First-principles data

Within DFT-LDA, B4 MgS is found to have an average volume per atom of 22.4 Å3/atom. Experimentally, MgS (Fm-3m) has a volume of 17.61 Å³/atom (diffraction).

Within PET-MAD-S 1.6 (machine-learned potential), Nb5CN4 (R-3m) is found to have an average volume per atom of 11.0 Å3/atom.

Within PW91, cubic CsO4Cl (+1.6% biaxial strain parallel to (001)) is found to have an average volume per atom of 21.4 Å3/atom. In the lab, unstrained CsO4Cl (F-43m) shows a volume of 21.01 Å³/atom (diffraction).

Within DFT (PBE), NiMnBa2O6 (P4/mmm, No. 123) (under uniaxial strain of +1% in the [110] direction) is found to have an average volume per atom of 12.5 Å3/atom.

Ge2HfSnO6 (P4/mmm, No. 123) was studied in DFT (PBE), where its average volume per atom equals 13.5 Å3/atom.

Within rev-vdW-DF2, PbGeO2 (Cm) (at 2 GPa) is found to have an average volume per atom of 16.5 Å3/atom.

Within SCAN, AlGaInN3 (P3m1, No. 156) is found to have an average volume per atom of 10.0 Å3/atom.

Within MACE-MPA-0 (machine-learned potential), 211 MAX phase AlV2C is found to have an average volume per atom of 12.1 Å3/atom.

Se (Pmma) (+3% biaxial strain in the (001) plane) was studied in r2SCAN+D3(BJ), where its average volume per atom equals 24.1 Å3/atom. In experiments on unstrained Se (P21/c), the volume is 29.25 Å³/atom (150 K, diffraction).

RhLi (P-6m2, No. 187) was studied in PBE+rVV10L, where its average volume per atom equals 13.2 Å3/atom.

Within DFT-LDA, PbGeBiAs (R3m, No. 160) is found to have an average volume per atom of 27.2 Å3/atom.

RuNdO3 (Pm-3m, No. 221) was studied in SevenNet-0 (machine-learned potential), where its average volume per atom equals 12.5 Å3/atom.

HfSiO4 (F-43m, No. 216) was studied in DFT (PBEsol), where its average volume per atom equals 22.8 Å3/atom. Measurements on HfSiO4 (I41/amd) find a volume of 10.73 Å³/atom (diffraction).

Within MACE-MPA-0 (machine-learned potential), Ni12Sn3Sb (Pmm2) is found to have an average volume per atom of 12.9 Å3/atom.

AlB2-type VB2 (P6/mmm, No. 191) was studied in r2SCAN meta-GGA, where its average volume per atom equals 7.8 Å3/atom. When it is measured, the volume is 7.82 Å³/atom (diffraction).

RhMo7 (Amm2, No. 38) was studied in DFT (PBEsol), where its average volume per atom equals 15.3 Å3/atom.

Within MACE-MPA-0 (machine-learned potential), WZ AlAs is found to have an average volume per atom of 23.5 Å3/atom. As measured, AlAs (F-43m) has a volume of 22.67 Å³/atom (diffraction).

Within DFT (PBEsol), Mn2CaSb2 (P-3m1, No. 164) (-1.6% biaxial strain parallel to (0001)) is found to have an average volume per atom of 23.8 Å3/atom.

Within DFT (PBE), B2NP (P3m1, No. 156) is found to have an average volume per atom of 8.9 Å3/atom.

Within DFT (PBEsol), inverse perovskite InSc3N is found to have an average volume per atom of 17.3 Å3/atom. In experiments on InSc3N (Pm-3m), the volume is 17.60 Å³/atom (diffraction).

Al3Ga3N5P (P3m1, No. 156) was studied in PET-MAD-S 1.6 (machine-learned potential), where its average volume per atom equals 12.1 Å3/atom.

ordered Ga0.5Al0.5P (R3m, No. 160) was studied in DFT-LDA, where its average volume per atom equals 19.9 Å3/atom.

ordered Sc0.5Al0.5N (P3m1, No. 156) was studied in DFT (PBEsol), where its average volume per atom equals 12.2 Å3/atom.

Within optB88-vdW, LaPt5 (P6/mmm) (+1.6% uniaxial strain along [1-100]) is found to have an average volume per atom of 19.3 Å3/atom. Measurements on unstrained LaPt5 (P6/mmm) find a volume of 18.42 Å³/atom (diffraction).